Simulation summary

Mn1 Nd1 Si1 [P4/nmm] by r2SCAN meta-GGA -> atomic volume 21 Å^3/atom
Al3 Co4 Ga2 Mn6 [I4/mmm] by r2SCAN meta-GGA -> atomic volume 13 Å^3/atom
Al7 Co6 Mn7 [P4/mmm] by r2SCAN meta-GGA -> atomic volume 12 Å^3/atom
Ac1 Cr1 O3 [Pm-3m] by r2SCAN+U -> atomic volume 12 Å^3/atom
Ir2 Mn5 Pt1 Te2 [P4/nmm] by GGA-PBE -> atomic volume 19 Å^3/atom
Mn5Co2Al3 [P4/mmm] by r2SCAN meta-GGA -> atomic volume 13 Å^3/atom
Ba3Fe2O5Br2 [I4/mmm] by r2SCAN meta-GGA -> atomic volume 19 Å^3/atom [observed: Ba3Fe2O5Br2 (I213): volume 20.86 Å³/atom (diffraction)]
Co2 Mg2 Ni1 Se5 [I-4m2] by r2SCAN meta-GGA -> atomic volume 23 Å^3/atom
As2 Ca1 Fe1 Mg1 [P3m1] by r2SCAN meta-GGA -> atomic volume 22 Å^3/atom
Be1 F6 K6 Mo1 O4 [R3m] by r2SCAN meta-GGA -> atomic volume 17 Å^3/atom
BaYMgO2(BO3) [P4bm] by r2SCAN meta-GGA -> atomic volume 12 Å^3/atom
Fe6 Mn1 N2 Pt1 [P4/mmm] by r2SCAN meta-GGA -> atomic volume 11 Å^3/atom
Br1 Co8 La1 [P-3] by r2SCAN meta-GGA -> atomic volume 16 Å^3/atom
Cl5 Cs2 Mn1 [P4/mmm] by r2SCAN+U+rVV10 -> atomic volume 32 Å^3/atom
Mg1 Mn1 Si1 [P4/nmm] by r2SCAN meta-GGA -> atomic volume 17 Å^3/atom
Cr1 O3 W1 [R-3] by r2SCAN+U -> atomic volume 10 Å^3/atom